Calculated properties

[PBE] tetragonal LaNi2Si2 (space group I4/mmm): DOS within ~0.2 eV of EF = 0.769 states/eV per atom
[LDA] trigonal B2NP (space group P3m1) (remark: doubtful: the gap is so narrow that the bands may be inverted): electron effective mass = 0.40 mₑ
[PBEsol] tetragonal CaPd2Ge2 (space group I4/mmm): lattice parameter along the a axis = 4.254 Å, c lattice constant = 10.16 Å, density ρ = 7.192 g/cm^3, nearest-neighbor distance averaged over all atoms = 2.642 Å [experiment: a = 4.322, c = 9.967 Å (ThCr2Si2-type tetragonal, 300 K, powder XRD)]
[PBE+D3(BJ)] cuprite (Cu2O), +1% uniaxial strain along [001]: atomic volume = 13.1 A^3/atom [experiment: unstrained Cu2O (Pn-3m): volume = 12.97 Å³/atom (diffraction)]
[PBEsol] W7Ti (space group Pm-3): total EPC strength λ = 0.402, mean free path of electrons at room temperature = 4.907 nm
[PBEsol] hexagonal MoP, +1.6% uniaxial strain along [0001]: phonon-limited basal-plane resistivity at room temperature = 11.91 micro-ohm cm, phonon-limited resistivity along the c axis at room temperature = 8.635 micro-ohm cm, total EPC strength λ = 0.277, mean free path of electrons at room temperature = 10.91 nm
[PBEsol] LiI (space group Fm-3m), +1.5% biaxial strain in the (001) plane (remark: doubtful): electron effective mass = 0.28 mₑ
[PET-OMAD-S (machine-learned potential)] half-Heusler ZrRuSb (remark: without LO-TO splitting): ω_max(Γ) = 172 cm^-1